Simulation summary

Compound	Symmetry	Theory	Result	observed
monoclinic Cs2ZrI4Cl2	C2/m	r2SCAN+rVV10 shifted to the HSE06 gap	refractive index at 589 nm in a direction 48° from the a axis 2.02; n (λ = 589 nm, E at 40° to c) 2.19; index of refraction for b-polarized light (589 nm) 2.25	-
SrPb(CN2)Cl2	Cm	r2SCAN shifted to the HSE06 gap	n (λ = 589 nm, E at 21° to c) 1.91; index of refraction for b-polarized light (589 nm) 1.93; refractive index at 589 nm in a direction 13° from the a axis 2.27	-
tetragonal Na2SrTa2O7	I4/mmm	r2SCAN shifted to the HSE06 gap	index of refraction at 589 nm for light polarized perpendicular to the c-axis 1.95; refractive index at 589 nm for light polarized along c 2.00	-
Na3LiNiSeO6	C2	r2SCAN+U shifted to the HSE06 gap	RI (λ = 589 nm, ⊥ ab plane) 1.79; index of refraction for b-polarized light (589 nm) 1.86; na(589 nm) 1.86	-
orthorhombic Ba3TeO4Cl2	Amm2	r2SCAN shifted to the HSE06 gap	na(589 nm) 1.90; index of refraction for b-polarized light (589 nm) 1.89; refractive index at 589 nm for light polarized along c 1.80	-
monoclinic CHLiO2	C2/c	r2SCAN+rVV10 shifted to the HSE06 gap	refractive index at 589 nm in a direction 37° from the a axis 1.46; index of refraction for b-polarized light (589 nm) 1.47; n (λ = 589 nm, E at 47° to c) 1.50	-
Cs2Hg2F7	P-1	r2SCAN shifted to the HSE06 gap	n (λ = 589 nm, E at 19° to c) 0.65; refractive index at 589 nm in a direction 6° from the a axis 1.54; refractive index at 589 nm nearly normal to the ac plane 1.94	-
BiI3	P-31m	r2SCAN+rVV10 shifted to the HSE06 gap	index of refraction at 589 nm for light polarized perpendicular to the c-axis 2.99; refractive index at 589 nm for light polarized along c 2.87	BiI3 (R-3): refractive index = 2.48 (single crystal, in the basal plane), refractive index = 2.26 (single crystal, along c)
TlIr(PO4)2	C2/m	r2SCAN shifted to the HSE06 gap	index of refraction for b-polarized light (589 nm) 1.21; index of refraction at 589 nm approximately perpendicular to the bc-plane 1.83; n (λ = 589 nm, E at 5° to c) 2.75	-
monoclinic Mg2P2Se6	C2/m	r2SCAN+rVV10 shifted to the HSE06 gap	RI (λ = 589 nm, ⊥ ab plane) 2.37; index of refraction for b-polarized light (589 nm) 2.79; na(589 nm) 2.79	-
monoclinic Na2Ca3Cl8	C2/m	r2SCAN+rVV10 shifted to the HSE06 gap	index of refraction at 589 nm approximately perpendicular to the bc-plane 1.63; n (λ = 589 nm, E at 7° to c) 1.64; index of refraction for b-polarized light (589 nm) 1.64	-
tetragonal ThPoO	P4/nmm	r2SCAN shifted to the HSE06 gap + SOC	index of refraction at 589 nm for light polarized perpendicular to the c-axis 3.73; refractive index at 589 nm for light polarized along c 3.41	-
tetragonal CuAsO4	I-4	r2SCAN shifted to the HSE06 gap	index of refraction at 589 nm for light polarized perpendicular to the c-axis 2.78; refractive index at 589 nm for light polarized along c 2.23	-
monoclinic bismuth(III) telluride	C2/m	r2SCAN+rVV10 shifted to the HSE06 gap	refractive index at 589 nm in a direction 39° from the a axis 4.25; index of refraction for b-polarized light (589 nm) 6.90; n (λ = 589 nm, E at 44° to c) 6.59	Bi2Te3 (phase not stated): refractive index = 9.2 (single crystal, in the basal plane, over 8-14 um wavelength)
monoclinic LaCuTeS	P21/c	r2SCAN shifted to the HSE06 gap	refractive index at 589 nm in a direction 20° from the a axis 3.51; index of refraction for b-polarized light (589 nm) 3.84; n (λ = 589 nm, E at 16° to c) 3.97	-
RbCm(SO4)2	P2/c	r2SCAN shifted to the HSE06 gap	n (λ = 589 nm, E at 24° to c) 1.59; index of refraction for b-polarized light (589 nm) 1.62; refractive index at 589 nm in a direction 19° from the a axis 1.62	-
monoclinic K3La2AcS6	C2/m	r2SCAN+rVV10 shifted to the HSE06 gap	RI (λ = 589 nm, ⊥ ab plane) 2.12; index of refraction for b-polarized light (589 nm) 2.25; na(589 nm) 2.25	-
triclinic C18H28CoN6O12	P-1	r2SCAN+rVV10 shifted to the HSE06 gap	refractive index at 589 nm in a direction 30° from the a axis 1.49; n (λ = 589 nm, E at 35° to c) 1.67; refractive index at 589 nm for light polarized at 23° to b 1.79	-
orthorhombic potassium tetrathiovanadate(V)	Pnma	r2SCAN+rVV10 shifted to the HSE06 gap	na(589 nm) 2.38; index of refraction for b-polarized light (589 nm) 2.42; refractive index at 589 nm for light polarized along c 2.36	-
LaOI	P4/nmm	r2SCAN+rVV10 shifted to the HSE06 gap	index of refraction at 589 nm for light polarized perpendicular to the c-axis 2.19; refractive index at 589 nm for light polarized along c 2.10	-
weberite-type Na2MgCrF7	-	r2SCAN+U shifted to the HSE06 gap	na(589 nm) 1.43; index of refraction for b-polarized light (589 nm) 1.42; refractive index at 589 nm for light polarized along c 1.42	-
orthorhombic K2LiSrCl5	Cmc21	r2SCAN+rVV10 shifted to the HSE06 gap	na(589 nm) 1.64; index of refraction for b-polarized light (589 nm) 1.64; refractive index at 589 nm for light polarized along c 1.63	-
orthorhombic Rb2TeF8	Imm2	r2SCAN shifted to the HSE06 gap	na(589 nm) 1.46; index of refraction for b-polarized light (589 nm) 1.47; refractive index at 589 nm for light polarized along c 1.44	-
hexagonal AlRhO3	P63/mmc	r2SCAN shifted to the HSE06 gap	index of refraction at 589 nm for light polarized perpendicular to the c-axis 2.39; refractive index at 589 nm for light polarized along c 2.12	-
RbNdMo2O8	Pbcn	r2SCAN shifted to the HSE06 gap	na(589 nm) 1.96; index of refraction for b-polarized light (589 nm) 1.96; refractive index at 589 nm for light polarized along c 1.94	-
hexagonal NaAsO3NH3	P63	r2SCAN shifted to the HSE06 gap	index of refraction at 589 nm for light polarized perpendicular to the c-axis 1.67; refractive index at 589 nm for light polarized along c 1.59	-
C4H12AgCsN2O8S4	C2/c	r2SCAN+rVV10 shifted to the HSE06 gap	index of refraction for b-polarized light (589 nm) 1.65; refractive index at 589 nm in a direction 53° from the a axis 1.66; n (λ = 589 nm, E at 25° to c) 1.68	-
rhombohedral Cs3Lu2Cl9	R-3c	r2SCAN+rVV10 shifted to the HSE06 gap	index of refraction at 589 nm for light polarized perpendicular to the c-axis 1.75; refractive index at 589 nm for light polarized along c 1.73	-
LiI	P63/mmc	r2SCAN+rVV10 shifted to the HSE06 gap	index of refraction at 589 nm for light polarized perpendicular to the c-axis 2.09; refractive index at 589 nm for light polarized along c 2.10	LiI (Fm-3m): refractive index = 1.955 (at 589 nm, 298 K), refractive index = 1.955 (at 589.3 nm)
monoclinic YCuSnS3	P21/m	r2SCAN shifted to the HSE06 gap	index of refraction for b-polarized light (589 nm) 3.05; na(589 nm) 3.07; RI (λ = 589 nm, ⊥ ab plane) 3.12	-
orthorhombic calcium metagermanate perovskite	-	r2SCAN shifted to the HSE06 gap	na(589 nm) 1.98; index of refraction for b-polarized light (589 nm) 1.98; refractive index at 589 nm for light polarized along c 1.99	-
rhombohedral Cu3MoO3F3	R3	r2SCAN shifted to the HSE06 gap	index of refraction at 589 nm for light polarized perpendicular to the c-axis 4.41; refractive index at 589 nm for light polarized along c 3.24	-